We ran r2SCAN on intermetallic MgNiIrSn in F-43m, no. 216 and found that its formation energy per atom is -0.28 eV atom⁻¹. When C3H9Br3P2 in P21/c is calculated with r2SCAN+rVV10, the formation energy per atom is -0.29 eV atom⁻¹. When hafnium zirconium carbide (Hf2Zr2C3) in C2/m, no. 12 is calculated with r2SCAN, the formation energy per atom is -0.95 eV atom⁻¹. When C14H13PS in P21, no. 4 is calculated with r2SCAN+rVV10, the formation energy per atom is -0.04 eV atom⁻¹. We ran r2SCAN+rVV10 on C24H22Mn3N28 in C2, no. 5 and found that its formation energy per atom is 0.08 eV atom⁻¹. When lithium neodymium beryllium hydride (LiNdBe2H8) in P-3, no. 147 is calculated with r2SCAN, the formation energy per atom is -0.35 eV atom⁻¹. When KH3As4O12 in P1 is calculated with r2SCAN, the formation energy per atom is -1.32 eV atom⁻¹. We ran r2SCAN+U on VPO4 (vanadium(III) phosphate) in Pnma, no. 62 and found that its formation energy per atom is -2.54 eV atom⁻¹. When Tl2Cr2GeSe6 in C2/m, no. 12 is calculated with r2SCAN+rVV10, the formation energy per atom is -0.59 eV atom⁻¹. When Sc3Cu2In4 in C2/m is calculated with r2SCAN, the formation energy per atom is -0.39 eV atom⁻¹. When intermetallic Mg6Pd2Au in P42/mnm, no. 136 is calculated with r2SCAN, the formation energy per atom is -0.48 eV atom⁻¹. When intermetallic Sc4Cu3Au2 in C2/m, no. 12 is calculated with r2SCAN, the formation energy per atom is -0.44 eV atom⁻¹. We ran r2SCAN+U on copper beryllium fluoride (CuBe2F6) in C2/c, no. 15 and found that its formation energy per atom is -2.95 eV atom⁻¹. When sodium manganese arsenide (Na3MnAs2) in Ibam, no. 72 is calculated with r2SCAN, the formation energy per atom is -0.54 eV atom⁻¹. We ran r2SCAN on intermetallic ZrIn2 in Cmmm, no. 65 and found that its formation energy per atom is -0.40 eV atom⁻¹. As measured, ZrIn2 (I41/amd) has a formation enthalpy of -114.6 kJ/mol (298 K, drop solution calorimetry in liquid aluminium). When MgGaAlO4 in Imma is calculated with r2SCAN, the formation energy per atom is -2.82 eV atom⁻¹.